DFT results

At the r²SCAN+SOC level, YRh2B2C (space group I4/mmm) (at 10 GPa) shows a theoretical band gap of 0.0 eV.
According to HSE06, Sc3Au2Zn2In2 (space group Cm) has a theoretical band gap of 0.0 eV.
At the r²SCAN+D3(BJ) level, BSe (space group R-3m) shows a theoretical band gap of 2.1 eV.
According to PBEsol, ScFeSi (space group Pnma) has a theoretical band gap of 0.0 eV.
According to HSE12, RuAl2 (space group Fddd) (+1% biaxial strain in the (001) plane) has a theoretical band gap of 0.9 eV. In the lab, unstrained RuAl2 (Fddd) shows a band gap of 0.3 eV (polycrystal, 95% dense, Arrhenius fit of resistivity above 500 K).
At the LC-ωPBE level, BaCa3Ge4O12 (space group Pm) (-3.6% biaxial strain in the (100) plane, other dimensions held) shows a theoretical band gap of 9.6 eV.
According to rMS-RPBEl, MoZrTi2O8 (space group P422) (at 3 GPa) has a theoretical band gap of 0.4 eV.
At the PBEsol level, ZrAl5C4 (space group P3m1) shows a theoretical band gap of 0.0 eV.
At the PBEsol level, TiNi6Sb (space group P4/mmm) shows a theoretical band gap of 0.0 eV.
According to HSE06, pyrite-type GeN2 (-1% biaxial strain in the (001) plane) has a theoretical band gap of 4.0 eV.
According to PBEsol, CuBr (space group P6_3mc) (at 3 GPa) has a theoretical band gap of 0.6 eV. In the lab, CuBr (γ, F-43m) at ambient pressure shows a band gap of 2.91 eV (298 K, direct).
According to HSE06, InGa4N2As3 (space group R3m) (+2.4% uniaxial strain along [11-20]) has a theoretical band gap of 0.0 eV.